Simulation summary

formula & symmetry & system & theory & remark & result & experiment \\
\hline
CsRbSnI6 & F-43m & - & GGA-PBE & doubtful: the gap is so narrow that the bands may be inverted & electron band mass 0.23 m₀ & - \\
SnGe7 & Cm & -1% biaxial strain in the (001) plane & GGA-PBE & - & V/N 25 Å³ per atom & - \\
AgNaO & No. 139 & - & LAK & - & V/N 18 Å³ per atom & volume = 17.43 Å³/atom (diffraction) \\
PtSnS$_4$ & No. 12 & - & rVV10 & - & calculated min. direct gap 1.198 eV & - \\
Ni$_2$OSI$_2$ & No. 25 & - & r2SCAN meta-GGA & - & near-Fermi-level density of states (DOS, window half-width ≈ 0.2 eV) 0.507 states/eV per atom & - \\
BaCaHf2O6 & Pm & - & MACE-MPA-0 (machine-learned potential) & doubtful & V/N 15 Å³ per atom & - \\
WTiN$_2$ & No. 187 & P$\bar{6}$m2-ordered, unlike-pair fraction 25% & PET-MAD-S 1.6 (machine-learned potential) & - & energy measured from that of the P$\bar{6}$m2 ordering with an unlike-pair fraction of 8% -147.0 meV atom⁻¹ & - \\
ordered Sn$_{0.75}$Ge$_{0.25}$O$_2$ & No. 65 & - & GGA-PBEsol & - & V/N 11 Å³ per atom & - \\
PbSiGe$_2$ & No. 115 & - & PET-OMat-S (machine-learned potential) & - & V/N 27 Å³ per atom & - \\
SnZrS$_4$ & No. 12 & - & PBE+D3(BJ) & - & V/N 22 Å³ per atom & - \\
NiCoF$_4$ & No. 14 & uniaxial strain ∥ [010]: -0.75% & GGA-PBEsol & - & magnetic moment per atom 0.0 μ_B/atom & - \\
MoLi$_2$F$_6$ & No. 136 & - & GGA-PBE & - & largest atomic spin magnetic moment 1.075 μB & - \\
ScHS2 & Cmc21 & - & PBE+D3(BJ) & - & harmonic mean of the directional hole effective masses 0.534 m₀ & - \\
Ba$_2$SrPBi & No. 123 & - & WC & - & calculated electronic band gap 0.0 eV & - \\
layered hexagonal AlN & - & - & GGA-PBE & doubtful & low-frequency dielectric constant 24 & AlN (P63mc): static permittivity = 8.9 (at 1 GHz) \\
Ti$_2$LaKO$_6$ & No. 123 & +1.2% [100]/[001] shear strain & GGA-PBEsol & doubtful & electron band mass 0.60 m₀ & - \\